DFT results

Crystal & Symmetry & System & Method & Remark & Volume [Å³/atom] & experiment \\
\hline
CaMgPH & R-3m & +1% biaxial strain in the (0001) plane & r²SCAN & - & 18.8 & - \\
CuMoO4 & Cmcm & +2.4% uniaxial strain along [100] & HSE & - & 13.2 & unstrained CuMoO4 (P-1): volume = 11.13 Å³/atom (diffraction) \\
sodium indate & R-3m & - & GGA-PBEsol & - & 12.5 & - \\
Pd$_3$Si$_4$ & R-3m & +1.2% biaxial strain in the (0001) plane & PET-MAD-S 1.6 (machine-learned potential) & - & 15.9 & - \\
Ti3Ru & Fm-3m & at 5 GPa & r²SCAN & - & 15.3 & - \\
Cr$_2$TaNbC$_4$ & Imma & Imma order with 62% unlike pairs & GGA-PBEsol & not the ground state & 9.8 & - \\
tetragonal potassium niobate & - & - & SCAN+rVV10 & - & 12.8 & volume = 12.98 Å³/atom (diffraction) \\
Ir$_4$MgZnAl$_2$ & I4/mmm & - & r²SCAN & - & 13.7 & - \\
BaLa2Ir & R-3m & -0.5% biaxial strain in the (0001) plane & PET-OMat-S (machine-learned potential) & - & 40.9 & - \\
Bi$_3$SbSeTe$_5$ & R3m & +3% biaxial strain in the (0001) plane & PET-OMat-S+D3(BJ) (machine-learned potential) & - & 33.0 & - \\
Ag$_2$HgGeS$_4$ & I-42m & - & PET-OMAD-S+D3(BJ) (machine-learned potential) & - & 21.7 & - \\
TiWCSi & R3m & -1.2% biaxial strain in the (0001) plane & PET-MAD-S 1.6 (machine-learned potential) & - & 12.7 & - \\
MoNi$_4$ & I4/m & - & GGA-PBEsol & - & 11.2 & volume = 11.66 Å³/atom (diffraction) \\
C$_{10}$H$_6$Br$_2$N$_2$O$_4$ & P-1 & - & r2SCAN+D3(BJ) & - & 12.1 & - \\
ruthenium tetroxide & C2/c & +1% biaxial strain in the (001) plane & r2SCAN+D3(BJ) & - & 14.8 & - \\
W$_2$Ru & Cmcm & - & r²SCAN & - & 15.2 & - \\
HfIrAg & Cmcm & - & HSE & - & 17.7 & - \\
C4H12Cl2PtS2 & P21/c & at 1.5 GPa & PET-MAD-S 1.6+D3(BJ) (machine-learned potential) & - & 10.2 & - \\
Pd$_2$CdIn$_5$ & Amm2 & at 1 GPa & r²SCAN & - & 21.1 & - \\
Ta$_2$Nb$_2$SiC$_2$ & R3m & +1.2% biaxial strain in the (0001) plane & GGA-PBEsol & - & 13.9 & - \\
In$_3$P$_2$As & P-4m2 & P-4m2 order with 22% unlike pairs & PET-OMAD-S (machine-learned potential) & - & 26.3 & - \\
Pt2Zn4GaSi & P-6 & - & r²SCAN & - & 15.3 & - \\
Cr3Si-type triniobium aluminide & - & at 3 GPa & WC & - & 16.9 & - \\
Ag2Cu3CoSn2 & Pm & at 4 GPa & GGA-PBEsol & - & 14.5 & - \\